We ran CAM-B3LYP on CS2 in Cmce (-0.8% biaxial strain in the (001) plane) and found that its lowest photon energy hν with α ≥ 10 μm⁻¹ is 7.142 eV, its R(589 nm) is 8.700 %, its refractive index at 589 nm is 1.837, its k at 589 nm is 0.000, its refractive index at 193 nm is 2.470 and its k at 193 nm is 0.000.
When tetragonal ScTiCu in P4/nmm is calculated with PET-OMat-S (machine-learned potential), the ΔE_f is -0.12 eV/atom.
When monoclinic HfZrSnS3Se3 in Cm (lattice parameters set to HfZrTiS3Se3 values) is calculated with PBE0, the calculated direct gap E_g,dir is 2.039 eV and the median optical excitation energy is 5.810 eV.
When tetragonal Ba2SrAlO in P4/mmm is calculated with HSE06, the single-crystal elastic constant C33 is 65.95 GPa, the single-crystal elastic constant C44 is 27.38 GPa, the Poisson's ratio (Hill) is 0.241, the longitudinal acoustic velocity (polycrystalline average) is 3.846 km/s, the S-wave velocity of the polycrystalline material is 2.247 km/s and the θ_D from elastic constants is 235.8 K.
We ran HSE06 on monoclinic Cs2Cu2ZrTe4 in C2 and found that its calculated energy gap is 0.36 eV.
When orthorhombic Pt3BiSb2 in Cmcm is calculated with MACE-MPA-0 (machine-learned potential) (remark: without LO-TO splitting), the top zone-centre optical mode is 166 cm^-1.
When tetragonal HfMn2P2 in I4/mmm is calculated with RPA@r2SCAN, the ΔE_f is -0.74 eV/atom.
When trigonal Mo2IrO6 in P-3m1 is calculated with PBEsol (remark: not the ground state), the S-wave velocity of the polycrystalline material is 3.291 km/s and the θ_D from elastic constants is 515.3 K.
We ran rVV10 on C18H10F2N2O4 in P21/c (remark: without LO-TO splitting) and found that its top zone-centre optical mode is 3156 cm^-1.
We ran PET-OMat-S (machine-learned potential) on orthorhombic Cd2FeHgTe4 in Pmm2 (uniaxial strain ε = +1.5% along [010]) and found that its mean atomic volume is 34.6 Å^3/atom.
We ran PBEsol on Mg2Zr2PdAuIn2 in P-4m2 and found that its mean atomic volume is 19.3 Å^3/atom.
We ran MACE-MPA-0 (machine-learned potential) on orthorhombic MnRuBi3 in Cmmm and found that its ΔE_f is 0.02 eV/atom.
Measurements on unstrained SrSnO3 (Pnma) find a band gap of 3.9 eV (powder, 295 K, UV-Vis-NIR reflectance). When tetragonal SrSnO3 in I4/mcm (-3% biaxial strain in the (001) plane) is calculated with HSE06, the calculated energy gap is 4.07 eV.
We ran PBEsol on rhombohedral Fe6IrGa in R-3m and found that its total magnetic moment per atom is 1.85 μB per atom.
When trigonal Mg3Cd2ZnSe6 in P3m1 is calculated with HSE06, the calculated energy gap is 2.12 eV.
We ran r2SCAN on Ca2Cu2AsSb in Pmmn and found that its crystallographic density D_x is 5.160 g/cc and its average nearest-neighbour interatomic distance is 2.654 Å.